First-principles data

crystal; symmetry; case; lab value; method; volume [Å³/atom]
8H-carborundum; -; [1-100] axis strained uniaxially by -0.8%; unstrained SiC (8-layer polytype, P63mc): volume 10.34 Å³/atom (diffraction); PET-MAD-S 1.6+D3(BJ) (machine-learned potential); 10.2
AlScLa2O6; P-6m2; -; -; DFT (PBE); 14.5
Fe4Ta2O9; P-3c1; -; -; MACE-MPA-0 (machine-learned potential); 11.8
GaInAs2; Cm; -; -; MACE-MPA-0 (machine-learned potential); 26.8
zinc-blende gallium monophosphide; -; -; volume 20.24 Å³/atom (diffraction); DFT (PBE); 20.9
Cr2O3 (chromium sesquioxide); R-3c; +0.5% (0001) biaxial strain; unstrained Cr2O3 (R-3c): volume 9.65 Å³/atom (diffraction); rigid-ion Morse (force field); 9.9
AlGa5N6; Cm; +2.4% (010) biaxial strain; -; GFN1-xTB (tight binding); 13.2
Ni3Pd3FeMn; P-4m2; +1% (001) biaxial strain; -; PET-OMat-S (machine-learned potential); 13.2
In3P2As; P3m1; -0.75% (0001) biaxial strain; -; SCAN; 26.1
Sn2Sm2Eu3Ge8; P-3m1; -; -; PBE+U; 25.9
CoIr3; Cmmm; +2.25% (001) biaxial strain; -; PET-OMat-S (machine-learned potential); 14.2
TiKSe2; R3m; -; -; PET-OMat-S (machine-learned potential); 24.5
GaB5N3Sb3; C2; -; -; PET-OMAD-S+D3(BJ) (machine-learned potential); 17.2
Cr2WMoN4; P3m1; -; -; DFT (PBE); 9.2
PtNi2Fe; Pmmm; -; -; DFT (PBE); 12.5
paraelectric lithium metatantalate; -; -; LiTaO3 (R3c): volume 10.56 Å³/atom (diffraction); DFT (PBE); 10.9
CuO; P42/mmc; -2.25% biaxial strain in the (001) plane; unstrained CuO (C2/c): volume 10.13 Å³/atom (diffraction); MACE-MPA-0 (machine-learned potential); 10.9
NaCl-type tungsten mononitride; -; -; WN (P-6m2): volume 10.23 Å³/atom (diffraction); DFT (PBE); 10.3
Ga3InN2As2; Pm; at p = 12 GPa; -; MS2; 16.3
Tl3AsS3; R3m; -; volume 26.41 Å³/atom (diffraction); DFT (PBEsol); 25.7
Ga6In2Se5S3; P3m1; -1.5% (0001) biaxial strain; -; r2SCAN+D3(BJ); 23.9
EuSr; Cmmm; -; -; DFT (PBEsol); 44.9
Mo3NbN4; Pm-3m; -; -; DFT (PBE); 10.3
HgZnGaSb2; P2/m; -; -; MACE-MPA-0 (machine-learned potential); 27.3